First-principles data

ordered Mg₀.₂Cd₀.₈S₀.₆Se₀.₄ (R3m, no. 160) by DFT (PBEsol) -> atomic volume 26 A^3/atom
GeNi (C2/m, no. 12), biaxial ε∥ = +1.5%, (001) plane by DFT (PBEsol) -> atomic volume 13 A^3/atom; vs measured: unstrained GeNi (Pnma): volume = 13.40 Å³/atom (diffraction)
RbPbBr3 (R-3c) by mBEEF -> atomic volume 40 A^3/atom
Pd2MnGa (Fm-3m), at 10 GPa by DFT (PBEsol) -> atomic volume 13 A^3/atom
NiPdIn2 (Pmm2), +1% biaxial strain in the (001) plane by MACE-MPA-0 (machine-learned potential) -> atomic volume 17 A^3/atom
Ca₅Pt₄ (C2/m, no. 12), biaxial ε∥ = +2.25%, (001) plane by SevenNet-0 (machine-learned potential) -> atomic volume 25 A^3/atom
BaLuO₈P₂ (P-3m1, no. 164) by GAM -> atomic volume 16 A^3/atom
CuAu-ordered CuInS₂, biaxial ε∥ = +1.6%, (001) plane by DFT (PBEsol) -> atomic volume 21 A^3/atom; vs measured: unstrained CuInS2 (I-42d): volume = 21.20 Å³/atom (diffraction)
MnPdN2 (I-42d), -3.6% uniaxial strain along [100] by r2SCAN meta-GGA -> atomic volume 11 A^3/atom
InMnAu2 (Fm-3m) by WC -> atomic volume 17 A^3/atom
Ag₂AlTe₄Zn (Aem2, no. 39) by PET-OMat-S (machine-learned potential) -> atomic volume 31 A^3/atom
Cs2MgPbP2 (P-4m2) by PET-OMat-S (machine-learned potential) -> atomic volume 34 A^3/atom
B₂CrGaO₆ (R-3, no. 148), under uniaxial strain of +0.75% in the [0001] direction by DFT (PBEsol) -> atomic volume 9 A^3/atom
AsO₄Ta (Cmc2₁, no. 36) by r2SCAN meta-GGA -> atomic volume 13 A^3/atom
Nb₇Ru (I4/mmm, no. 139) by r2SCAN+SOC -> atomic volume 17 A^3/atom
ordered Sn₀.₂₅Ge₀.₇₅Se (R-3m, no. 166) by SevenNet-0 (machine-learned potential) -> atomic volume 24 A^3/atom
Ba₂In₉SrZn₃ (Fmm2, no. 42) by PET-MAD-S 1.6 (machine-learned potential) -> atomic volume 27 A^3/atom
Sr2Hg2InGa5 (C2) by BLYP -> atomic volume 26 A^3/atom
ordered W₀.₅Mo₀.₅N (R-3m, no. 166) by MACE-MPA-0 (machine-learned potential) -> atomic volume 11 A^3/atom
C₂H₈FN₄O₄P (Cc, no. 9), under uniaxial strain of -0.8% in the [001] direction by PET-OMat-S+D3(BJ) (machine-learned potential) -> atomic volume 9 A^3/atom; vs measured: unstrained C2H8FN4O4P (Cc): volume = 9.40 Å³/atom (120 K, diffraction)
B1 CCr, biaxial ε∥ = -3%, (001) plane by MACE-MPA-0 (machine-learned potential) -> atomic volume 8 A^3/atom
NiSi₃V (P2/m, no. 10) by HSE06 hybrid DFT (remark: doubtful: the cell isn't fully relaxed) -> atomic volume 14 A^3/atom
Ga₂In (I4/mmm, no. 139) by HSE06 hybrid DFT -> atomic volume 21 A^3/atom
MoNb₆Pd (Cmmm, no. 65), under 3 GPa by MACE-MPA-0 (machine-learned potential) -> atomic volume 17 A^3/atom
AlPt₈ (I4/mmm, no. 139), under uniaxial strain of -1% in the [001] direction by GFN1-xTB (tight binding) -> atomic volume 16 A^3/atom
In3B2SbAs4 (Imm2), -1.2% uniaxial strain along [100] by PET-OMAD-S (machine-learned potential) -> atomic volume 22 A^3/atom
KPZn (P-6m2, no. 187) by r2SCAN0+SOC -> atomic volume 24 A^3/atom; vs measured: KPZn (P63/mmc): volume = 24.48 Å³/atom (diffraction)
NNbO₂Sr (Ima2, no. 46) by DFT (PBEsol) -> atomic volume 13 A^3/atom
Zr2RuGe2 (P4/mbm) by MACE-MPA-0 (machine-learned potential) (remark: doubtful: it relaxed to a cell whose proportions differ from the given one's by over 8%) -> atomic volume 17 A^3/atom
AuInSb₄Sn₄ (P2, no. 3), under 3 GPa by WC -> atomic volume 26 A^3/atom
CdPbSeTe (P4/nmm, no. 129), under 2 GPa by r2SCAN meta-GGA -> atomic volume 28 A^3/atom
K2GeI6 (I4/m) by MS-B86bl -> atomic volume 45 A^3/atom